formula, space group, system, lab value, theory, result
TiMoTe4, P-6m2, -, -, LDA, average volume per atom 24.4 A^3/atom
SiGe, P63/mmc, under 2 GPa, -, PBEsol, density of electronic states g(E) within roughly 0.2 eV on either side of the Fermi level 0.361 states/eV per atom; average electron speed at the Fermi level 11.17 10⁵ m/s; enthalpy relative to the wurtzite phase 191.2 meV/atom
hafnium tin sulfide (HfSnS4), Imma, -1.5% (010) biaxial strain, -, PBE0@PBE, calculated smallest direct gap 1.519 eV
LaIr3Ge2, P6/mmm, +3% uniaxial strain along [1-100], -, PBE, average volume per atom 18.5 A^3/atom
LiH2OCl, Cmcm, "(100) biaxial strain, ε∥ = +1.5%, ε⊥ = 0", -, HSE06, calculated Eg 6.70 eV
Ge5Sn3, P3m1, uniaxially strained by -2.4% along [0001], -, PBE, a 4.328 Å; c-axis lattice parameter 13.78 Å; crystallographic density Dx 5.344 g/cm3; mean NN distance 2.562 Å; shortest bond length from Sn to its first coordination sphere 2.639 Å; longest Sn bond length in the first coordination shell 2.837 Å
magnesium zinc selenide (MgZnSe2), P3m1, "+1% [1-100] uniaxial strain, lateral dimensions fixed", -, PBE, lowest zone-center optical phonon frequency (negative if imaginary) 53.26 1/cm; mean electronic dielectric constant ε∞ 5.885; directionally averaged long-wavelength refractive index 2.426
barium zinc molybdenum oxide (Ba2ZnMoO6), Fm-3m, -, -, PBEsol, ε(0) 36.7
BaPbO3, Imma, +0.5% uniaxial strain along [100], unstrained BaPbO3 (Imma): volume 15.44 Å³/atom (diffraction), PET-OMAD-S (machine-learned potential), average volume per atom 15.8 A^3/atom
SeBr4, P212121, -, -, PBE+D3(BJ), hole eff. mass (directional harmonic avg.) 2.747 m₀
Cd3ZnSe3Te, P3m1, -, -, PBEsol, a 4.300 Å; c-axis lattice parameter 14.08 Å; crystallographic density Dx 5.652 g/cm3; mean NN distance 2.589 Å
copper zinc hydride (CuZnH3), Pm-3m, under 12 GPa, -, PET-OMat-S (machine-learned potential), average volume per atom 7.6 A^3/atom